Calculations on monoclinic Hf3TiNb2N6 (space group C2/m) with TPSS yield a density of states N(E) averaged over approximately EF ± 0.4 eV of 0.355 states/eV per atom.
With PET-OMat-S (machine-learned potential), we obtain for K3CrF6 (space group Fm-3m) a mean atomic volume of 17.6 A^3/atom.
Calculations on ScMn2SbO6 (space group Fm-3m) with r2SCAN (remark: not the ground state; doubtful: it includes the strain energy of another functional's geometry) yield a ΔHf of -1.89 eV atom⁻¹.
With PBE, we obtain for Sn2Si3Ge5 (space group R3m) (-2.25% biaxial strain in the (11-20) plane) a strain perpendicular to the (11-20) plane of 1.316 %.
With MACE-MPA-0 (machine-learned potential), we obtain for rock-salt CaS (space group Fm-3m) (+2.25% shear, axes [110] and [001]) a ΔE vs. the undeformed cell of 1.190 meV per atom and a shear stress σs of 0.723 GPa.
Calculations on orthorhombic BiVO2Se2 (space group Cmmm) with PBE yield a mean atomic volume of 19.0 A^3/atom.
Calculations on trigonal Cd2Zn2S3Te (space group P3m1) with PBE+D3 yield a bulk modulus B of 57 GPa.
With optB88-vdW, we obtain for NbSiC2 (space group P63mc) a ΔHf of 0.06 eV atom⁻¹.
Calculations on hexagonal Ca2H3PO6 (space group P-62m) with HSE06@PBE yield a calculated minimum direct band gap of 3.425 eV.
With PBE, we obtain for rhombohedral Ni6MnO8 (space group R-3m) ((0001) biaxial strain, ε = +1%) a strain perpendicular to the (0001) plane of -1.041 %.
With LDA, we obtain for tetragonal InGaP2 (space group P-4m2) (fixed InGaAs2 cell) a mean NN distance of 2.491 angstrom and a mean bond length between the P site and its 4 nearest neighbours of 2.525 angstrom.
Calculations on rhombohedral Ta5W2C7 (space group R-3m) (uniaxially strained by +1% along [1-100]) with PBE yield a mean atomic volume of 11.0 A^3/atom.
Calculations on cubic CdO (space group Fm-3m) with PBEsol yield a bulk modulus B of 148 GPa. In the lab, it shows a bulk modulus of 148 GPa (halite, static compression).
With PBE+D3(BJ), we obtain for hexagonal MoSeTe (space group P-6m2) ((0001) biaxial strain, ε = +0.5%) a ΔE vs. the undeformed cell of 0.527 meV per atom and an average of the two in-plane principal stresses (tension taken as positive) of 0.932 GPa.
With PBEsol, we obtain for rhombohedral Li2TaOsS6 (space group R3) (remark: doubtful: the k-mesh, or the interpolation on it, may be too coarse) a density of states at the Fermi energy of 0.740 states/eV per atom.
Calculations on Co2FeZn (space group P4/mmm) with PBEsol yield a magnetic moment per atom of 1.20 Bohr magnetons per atom.
Calculations on cubic perovskite LaAlO3 with PBEsol yield a unit cell dimension a of 3.767 angstrom, a crystallographic density Dx of 6.643 g cm⁻³, a mean NN distance of 2.040 angstrom, a minimum distance from Al to its nearest neighbors of 1.884 angstrom and a distance from Al to its farthest first-shell neighbor of 1.884 angstrom. As measured, it has a = 3.78 Å (perovskite). As measured, LaAlO3 (rhombohedral perovskite, R-3c) has a density of 6.51 g/cm³.
Calculations on CaMnO3 (space group Pnma) (spins ferromagnetic) with PBEsol (remark: doubtful: it includes the strain energy of another functional's geometry) yield a ΔHf of -2.33 eV atom⁻¹. In the lab, CaMnO3 (Pnma) shows a formation enthalpy of -1238 kJ/mol (powder).
Calculations on a free-standing 2D crystal of Ga2TeSe (uniaxially strained in-plane by +2%, normal to a shortest lattice vector, remaining dimensions unchanged) with LDA yield a calculated minimum direct band gap of 1.072 eV.
With PBEsol, we obtain for spinel HgCr2S4 a mean atomic volume of 18.8 A^3/atom.
Calculations on rhombohedral Ga2Al2AsSb3 (space group R3m) (uniaxially strained by -0.75% along [0001]) with B3LYP yield a calculated energy band gap of 1.33 eV.
With PBE, we obtain for orthorhombic BaSrHf2O6 (space group Imm2) (remark: without LO-TO splitting) a highest optical phonon frequency at Γ of 790 cm-1.
Calculations on monoclinic In4Al2P3As3 (space group Cm) with PBEsol yield an effective mass of electrons of 0.06 m_0.
With SevenNet-l3i5 (machine-learned potential), we obtain for trigonal ScCu2GaO4 (space group P-3m1) a ΔHf of -1.83 eV atom⁻¹.
With MACE-MPA-0+D3(BJ) (machine-learned potential), we obtain for monoclinic Ga2Al2GeO8 (space group C2/m) (uniaxially strained by -1% along [001]) a mean atomic volume of 10.4 A^3/atom.
With PBEsol, we obtain for trigonal Hf2WMo3N6 (space group P3m1) (at a pressure of 4.5 GPa) a density of states N(E) averaged over approximately EF ± 0.4 eV of 0.381 states/eV per atom.
With HSE06, we obtain for trigonal ZnGeN2 (space group P3m1) ((0001) in-plane biaxial strain of +2.25%, no out-of-plane cell relaxation) a calculated energy band gap of 0.27 eV. When unstrained ZnGeN2 (Pna21) is measured, the band gap is 3.42 eV (powder).
With MACE-MPA-0 (machine-learned potential), we obtain for SnSi2 (space group C2/m) a mean atomic volume of 24.9 A^3/atom.
Calculations on monoclinic ScInAl2N4 (space group Pm) with HSE06 yield a calculated energy band gap of 3.30 eV.
Calculations on HfSiO4 (space group Ima2) (+0.5% uniaxial strain along [100]) with AM05 yield an effective mass of electrons of 2.13 m_0.
Calculations on tetragonal Li2PbNAs (space group P4/mmm) ((001) biaxial strain, ε = -0.5%) with WC yield a density of states N(E) averaged over approximately EF ± 0.2 eV of 0.567 states/eV per atom.
Calculations on monoclinic Li4TiCO6 (space group C2) ((001) biaxial strain, ε = -1%) with r2SCAN yield a distance from O to its farthest first-shell neighbor of 1.932 angstrom and a strain perpendicular to the (001) plane of 1.478 %.